DFT results

hybrid DFT (HSE06) run on InSiTe₃ (P3̄1m) finished: calculated largest spacing between adjacent energy levels near the Fermi level = 0.958 eV, calculated gap between the highest occupied and lowest unoccupied levels = 0.958 eV
hybrid DFT (HSE06) run on K₉Ba₉Sb₈Te (R3m), far pair (remark: doubtful: the k-mesh, or the interpolation on it, may be too coarse) finished: calculated largest spacing between adjacent energy levels near the Fermi level = 1.014 eV
hybrid DFT (HSE06) run on MgZn₆S₆Se (R3m), neutral interstitial O atom, 42-atom cell finished: calculated largest spacing between adjacent energy levels near the Fermi level = 2.879 eV, calculated gap between the highest occupied and lowest unoccupied levels = 2.879 eV
DFT (LDA) run on Zn₈S₃Se₂Te₃ (Pm), P dopant on a S site (site 2 of 3), 1 in 6 finished: calculated largest spacing between adjacent energy levels near the Fermi level = 1.037 eV, calculated gap between the highest occupied and lowest unoccupied levels = 0.000 eV
TASK run on zinc-blende ZnO, Ta dopant on a Zn site, 1 in 16 finished: calculated largest spacing between adjacent energy levels near the Fermi level = 1.754 eV, calculated gap between the highest occupied and lowest unoccupied levels = 0.000 eV; vs observed: undoped ZnO (zinc blende, F-43m): band gap = 3.27 eV
hybrid DFT (HSE06) run on LiAg₂SbS₄ (I4̄), neutral Ag vacancy (site 2 of 2), 32-atom cell (remark: doubtful: a missing or small moment may come from starting with too little spin, or none) finished: calculated largest spacing between adjacent energy levels near the Fermi level = 2.008 eV, calculated gap between the highest occupied and lowest unoccupied levels = 0.000 eV
hybrid DFT (HSE06) run on BeSb2 (C2/c) finished: calculated largest spacing between adjacent energy levels near the Fermi level = 0.638 eV, calculated gap between the highest occupied and lowest unoccupied levels = 0.638 eV
AM05 run on NaAg₂AlF₆ (R3̄), Pb dopant on a Na site, 1 in 4 finished: calculated largest spacing between adjacent energy levels near the Fermi level = 2.285 eV, calculated gap between the highest occupied and lowest unoccupied levels = 0.000 eV
hybrid DFT (HSE06) run on PtS (P42/m), Bi substituting for Pt (site 1 of 3), 6.25% Bi finished: calculated largest spacing between adjacent energy levels near the Fermi level = 0.810 eV, calculated gap between the highest occupied and lowest unoccupied levels = 0.000 eV; vs observed: undoped PtS (tetragonal, B17, P42/mmc): optical gap = 0.8 eV (polycrystal)
TM run on Sn₃Br₂I₄ (P3̄m1), Ag dopant on a Sn site (next to 3 Br and 3 I), 1 in 12 finished: calculated largest spacing between adjacent energy levels near the Fermi level = 1.786 eV, calculated gap between the highest occupied and lowest unoccupied levels = 0.000 eV
hybrid DFT (HSE06) run on ScInS₃, neutral Sc vacancy in a sheet, 20-atom cell (remark: doubtful: the cell, or its vacuum, may be too small for this result) finished: calculated largest spacing between adjacent energy levels near the Fermi level = 1.699 eV, calculated gap between the highest occupied and lowest unoccupied levels = 1.699 eV, largest local magnetic moment (spin contribution) = 0.384 μ_B
r2SCANh run on Li₂CuAsS₄ (I4̄2m), O dopant on a S site, 1 in 20 finished: calculated largest spacing between adjacent energy levels near the Fermi level = 1.959 eV, calculated gap between the highest occupied and lowest unoccupied levels = 1.959 eV
mTASK run on Cd₄SSe₃ (Pm), neutral Se vacancy (site 6 of 6), 32-atom cell finished: calculated largest spacing between adjacent energy levels near the Fermi level = 2.230 eV, calculated gap between the highest occupied and lowest unoccupied levels = 2.230 eV
hybrid DFT (HSE06) run on K4H3Cl (Cmmm), S substituting for Cl, 1 in 8 finished: calculated largest spacing between adjacent energy levels near the Fermi level = 3.627 eV, calculated gap between the highest occupied and lowest unoccupied levels = 1.034 eV, net μ_spin per cell = 1 μ_B
DFT (r2SCAN) run on GaBAs₂ (P3m1) finished: calculated largest spacing between adjacent energy levels near the Fermi level = 0.404 eV, calculated gap between the highest occupied and lowest unoccupied levels = 0.404 eV
HSE12s run on stannite Cu2CdSnSe4 (I-42m), Ti substituting for Sn, 1 in 4 finished: calculated largest spacing between adjacent energy levels near the Fermi level = 1.257 eV, calculated gap between the highest occupied and lowest unoccupied levels = 1.257 eV; vs observed: undoped Cu2CdSnSe4 (stannite, I-42m): band gap = 0.94 eV (direct)
GW (G0W0@r2SCAN) run on Ba3CaRu2O9 (P63/mmc), neutral Ca interstitial, 30-atom cell (remark: not the ground state; doubtful: a missing or small moment may come from starting with too little spin, or none) finished: calculated largest spacing between adjacent energy levels near the Fermi level = 1.119 eV, calculated gap between the highest occupied and lowest unoccupied levels = 1.119 eV
r2SCANh run on Cd₂GeAs₄ (Pnma), vanadium dopant on a Cd site, 1 in 8 (remark: doubtful: the k-points may have missed a band edge, or a crossing of bands) finished: calculated largest spacing between adjacent energy levels near the Fermi level = 1.027 eV, calculated gap between the highest occupied and lowest unoccupied levels = 1.027 eV
rSCAN run on K₂TiS₃ (C2/c), Hf dopant on a Ti site, 1 in 4 finished: calculated largest spacing between adjacent energy levels near the Fermi level = 1.616 eV, calculated gap between the highest occupied and lowest unoccupied levels = 1.616 eV
DD-PBE0 run on Y₆ScInN₈ (P2/m) finished: calculated largest spacing between adjacent energy levels near the Fermi level = 1.207 eV, calculated gap between the highest occupied and lowest unoccupied levels = 1.207 eV
r2SCANh run on cristobalite-like GeSe₂ (I4̄2d) finished: calculated largest spacing between adjacent energy levels near the Fermi level = 2.280 eV, calculated gap between the highest occupied and lowest unoccupied levels = 2.280 eV; vs observed: GeSe2 (amorphous): optical gap = 2.25 eV
DFT-PBEsol run on BeGePAs (Cc), Sb dopant on a P site, 1 in 8 finished: calculated largest spacing between adjacent energy levels near the Fermi level = 0.457 eV, calculated gap between the highest occupied and lowest unoccupied levels = 0.457 eV
N12 run on chalcopyrite MgSiAs₂, Cu dopant on a Si site, 1 in 10 finished: calculated largest spacing between adjacent energy levels near the Fermi level = 0.794 eV, calculated gap between the highest occupied and lowest unoccupied levels = 0.000 eV; vs observed: undoped MgSiAs2 (I-42d): band gap = 1.83 eV
ωB97X run on CaPb₇Se₈ (P4/mmm), far pair finished: calculated largest spacing between adjacent energy levels near the Fermi level = 4.489 eV, calculated gap between the highest occupied and lowest unoccupied levels = 4.489 eV
r2SCAN0 run on Al₂SiS (I4̄2d), Zn dopant on an Al site, 1 in 32 (remark: doubtful) finished: calculated largest spacing between adjacent energy levels near the Fermi level = 1.612 eV
DFT (LDA) run on Pb4S2SeTe (R-3m), Ga substituting for Pb (next to 3 S and 3 Se), 1 in 16 finished: calculated largest spacing between adjacent energy levels near the Fermi level = 0.415 eV, calculated gap between the highest occupied and lowest unoccupied levels = 0.000 eV
DFT-PBEsol run on Sr₅S₄Se (C2/m) finished: calculated largest spacing between adjacent energy levels near the Fermi level = 2.180 eV, calculated gap between the highest occupied and lowest unoccupied levels = 2.180 eV
DSH run on MgCdZnSe₃ (Cm) finished: calculated largest spacing between adjacent energy levels near the Fermi level = 3.059 eV, calculated gap between the highest occupied and lowest unoccupied levels = 3.059 eV
HSEsol run on HfGeO₄ (I4₁/a), Mn dopant on a Hf site, 1 in 4 finished: calculated largest spacing between adjacent energy levels near the Fermi level = 2.477 eV, calculated gap between the highest occupied and lowest unoccupied levels = 2.477 eV, net μ_spin per cell = 3 μ_B, largest local magnetic moment (spin contribution) = 2.878 μ_B
vdW-DF2 run on In₂CrAlO₆ (R3), Hg dopant on an Al site, 1 in 4 finished: calculated largest spacing between adjacent energy levels near the Fermi level = 0.675 eV, calculated gap between the highest occupied and lowest unoccupied levels = 0.000 eV
hybrid DFT (HSE06) run on ZnInNO (Pmc2₁), neutral O vacancy, 32-atom cell finished: calculated largest spacing between adjacent energy levels near the Fermi level = 1.699 eV, calculated gap between the highest occupied and lowest unoccupied levels = 1.699 eV
hybrid DFT (HSE06) run on Cd7STe6 (R3m), neutral Te-on-Cd antisite (site 5 of 7), 42-atom cell finished: calculated largest spacing between adjacent energy levels near the Fermi level = 1.297 eV, calculated gap between the highest occupied and lowest unoccupied levels = 1.297 eV